Simulation summary

MgSn2Bi2 [R-3m, No. 166]; DFT (PBEsol); formation energy: -0.04 eV per atom
CoNi3Sn2 [P-3m1, No. 164], -3.6% biaxial strain in the (0001) plane; r2SCAN meta-GGA; lattice constant a: 4.070 angstrom; unit-cell parameter c: 5.366 angstrom; volumetric mass density: 10.19 g/cm3; average distance from each atom to its closest neighbor: 2.460 angstrom; shortest Sn–neighbor distance in the first coordination shell: 2.383 angstrom; longest Sn bond length in the first coordination shell: 2.796 angstrom
ordered Hg0.8Zn0.2Te [R-3m, No. 166]; PET-OMat-S (machine-learned potential) (remark: without LO-TO splitting); maximum zone-center phonon frequency (no LO-TO splitting): 97 1/cm
Li2TeF6 [P-31c, No. 163]; r2SCAN meta-GGA; reciprocal of the direction-averaged inverse hole effective mass: 9.101 m0; configurational energy relative to the ordered P-31m structure containing 67% unlike pairs: 58.99 meV atom⁻¹
Ni3Te4 [R-3m, No. 166]; DFT-LDA; electronic density of states near the Fermi level (within about 0.2 eV): 0.537 states/eV per atom
EuPd5 [F-43m, No. 216]; WC; net magnetization: 1.09 μ_B/atom
FeGaAl [I4mm, No. 107]; DFT (PBEsol); formation energy: -0.28 eV per atom
Rb2SbSeCl5 [I4mm, No. 107], +1.12% shear strain between [110] and [001]; PET-OMAD-S+D3(BJ) (machine-learned potential); elastic strain energy: 0.157 meV atom⁻¹; stress in shear: 0.153 GPa
MgMnO2 [P21/m, No. 11]; PET-OMat-S (machine-learned potential); atomic volume: 10.6 Å^3/atom
chalcopyrite AgGaSe2, +3.38% shear strain between [001] and [110]; vdW-DF3-opt1; elastic strain energy: 1.619 meV atom⁻¹; stress in shear: 0.667 GPa
ZrSn2S4Se2 [Cm, No. 8], +1.6% uniaxial strain along [010]; LAK; reciprocal of the direction-averaged inverse hole effective mass: 0.503 m0
CS2 [P42/mnm, No. 136], at 6 GPa; DFT-LDA (remark: without LO-TO splitting); maximum zone-center phonon frequency (no LO-TO splitting): 1533 1/cm [experimental value: CS2 (Cmce) at ambient pressure: highest zone-centre phonon = 1530 cm⁻¹ (ATR infrared)]
SrMg2O3 [Immm, No. 71]; TM; reciprocal of the direction-averaged inverse hole effective mass: 0.883 m0
Mg3RuPd2InGe2 [Amm2, No. 38]; HSE06 hybrid DFT; atomic volume: 16.8 Å^3/atom
TiPtRu2Si4 [Pm]; r2SCAN meta-GGA; atomic volume: 14.3 Å^3/atom
Cd7Se6Te [R3m]; r2SCAN meta-GGA; atomic volume: 29.8 Å^3/atom
C10H8I2N2Pt [C2/c, No. 15], at 2 GPa; HSE06+D3; computed energy band gap: 2.42 eV
RhCuAl2 [P4/mmm, No. 123]; DFT (PBEsol); stiffness matrix element C13: 142.2 GPa; stiffness matrix element C33: 204.0 GPa; stiffness matrix element C44: 111.1 GPa; Poisson's ratio (Hill): 0.307; longitudinal sound velocity v_l (polycrystalline): 6.138 km/s; v_t (polycrystal): 3.238 km/s
AuAgBr5 [C2/m, No. 12], +1.6% biaxial strain in the (100) plane; EV93; electronic density of states near the Fermi level (within about 0.2 eV): 0.392 states/eV per atom
CsMg3CdAs3 [Pmm2, No. 25]; EV93; relative permittivity ε_r (electronic contribution, averaged over directions): 7.504; long-wavelength refractive index n_∞ averaged over polarisation directions: 2.739
In2Sb5 [R-3m, No. 166]; PET-OMAD-S (machine-learned potential); atomic volume: 26.2 Å^3/atom
CuMoO4-III, -1% biaxial strain in the (001) plane; DFT (PBEsol) (remark: doubtful); elastic strain energy: 1.894 meV atom⁻¹; average of the two in-plane principal stresses (tension taken as positive): -2.177 GPa
YRu3AlBi [P-6m2]; DFT (PBEsol); formation energy: -0.06 eV per atom
ZnN6 [C2], at 2 GPa; r2SCAN meta-GGA (remark: doubtful); reciprocal of the direction-averaged inverse hole effective mass: 1.716 m0